First-principles data

r²SCAN+rVV10 predicts that InCl in I4/mmm has a volume of 32.8 A^3/atom. In experiments on InCl (P213), the volume is 29.56 Å³/atom (diffraction).

SevenNet-0 (machine-learned potential) predicts that MnCoNi4Al4 in P4mm has a volume of 11.9 A^3/atom.

PBEsol+D3(BJ)-ATM predicts that ZnSe in P4/nmm (-1.5% (001) biaxial strain) has a volume of 20.1 A^3/atom. In the lab, unstrained ZnSe (F-43m) shows a volume of 22.55 Å³/atom (diffraction).

DFT (LDA) gives Ga4Al2N5P in P3m1 a volume of 12.1 A^3/atom.

DFT-r2SCAN gives WSe3 in Pm-3m a volume of 29.6 A^3/atom.

DFT (LDA) gives NaLiTaNbO6 in R3 a volume of 10.9 A^3/atom.

rev-vdW-DF2 gives moschelite (HgI) in I4/mmm a volume of 36.0 A^3/atom. Experiment gives HgI (I4/mmm) a volume of 35.39 Å³/atom (diffraction).

DFT (LDA) predicts that Ge2Ga2Te5 in P-3m1 (+1.2% (0001) biaxial strain) has a volume of 26.1 A^3/atom.